Simulation summary

Formula; Space group; experimental value; Method; Remark; Result
CrNiSi; No. 62; -; r²SCAN; -; "largest atomic magnetic moment 2.96 Bohr magnetons; net magnetization 0.00 T; unsigned degree of spin polarisation at E_F 0.00 %; E(lowest non-FM order) − E(FM) -102 meV per magnetic atom"
CoZn3; No. 139; -; r²SCAN; -; "largest atomic magnetic moment 1.29 Bohr magnetons; net magnetization 0.24 T; unsigned degree of spin polarisation at E_F 49 %; E(lowest non-FM order) − E(FM) 9 meV per magnetic atom"
MnNbF6; Fm-3m; -; r²SCAN+U; -; "largest atomic magnetic moment 4.24 Bohr magnetons; net magnetization 0.00 T; E(lowest non-FM order) − E(FM) -10 meV per magnetic atom"
CaIrO3; Cmcm; saturation moment per atom 0.008 μB (polycrystal, 5 K, SQUID magnetometry); HSE06; the magnetic order is undecided; "largest atomic magnetic moment 0.48 Bohr magnetons; net magnetization 0.00 T"
Ca2MnTaO6; No. 11; -; r²SCAN; -; "largest atomic magnetic moment 3.30 Bohr magnetons; net magnetization 0.00 T; E(lowest non-FM order) − E(FM) -5 meV per magnetic atom"
Ca2Mn3O8; No. 12; ordered moment 2.5 μB (for Mn, give or take 0.2, the larger of two Mn sites' moments, at 4 K, by neutron diffraction, on a powder); r²SCAN; -; "largest atomic magnetic moment 2.51 Bohr magnetons; net magnetization 0.00 T; E(lowest non-FM order) − E(FM) -11 meV per magnetic atom"
LiMoO(PO4); P-1; -; r²SCAN+U; -; "largest atomic magnetic moment 1.60 Bohr magnetons; net magnetization 0.00 T; E(lowest non-FM order) − E(FM) -1 meV per magnetic atom"
NiRh2S4; No. 12; -; r²SCAN; -; "largest atomic magnetic moment 1.20 Bohr magnetons; net magnetization 0.00 T; unsigned degree of spin polarisation at E_F 0.00 %; E(lowest non-FM order) − E(FM) -82 meV per magnetic atom"
LuCu6O8; No. 225; -; r²SCAN+U; the magnetic order is undecided; "largest atomic magnetic moment 0.63 Bohr magnetons; net magnetization 0.06 T; E(lowest non-FM order) − E(FM) -32 meV per magnetic atom"
NdCoZn4; No. 187; -; r²SCAN; 4f moments left out; "largest atomic magnetic moment 1.58 Bohr magnetons; net magnetization 0.00 T; unsigned degree of spin polarisation at E_F 0.00 %; E(lowest non-FM order) − E(FM) -41 meV per magnetic atom"
DyCr2Si2C; No. 123; -; PBEsol; "4f moments left out; the magnetic order is undecided"; "largest atomic magnetic moment 0.43 Bohr magnetons; net magnetization 0.14 T; unsigned degree of spin polarisation at E_F 33 %; E(lowest non-FM order) − E(FM) 3 meV per magnetic atom"
SrFe2(P2O7)2; No. 2; -; r²SCAN+U; -; "largest atomic magnetic moment 4.06 Bohr magnetons; net magnetization 0.00 T; E(lowest non-FM order) − E(FM) -14 meV per magnetic atom"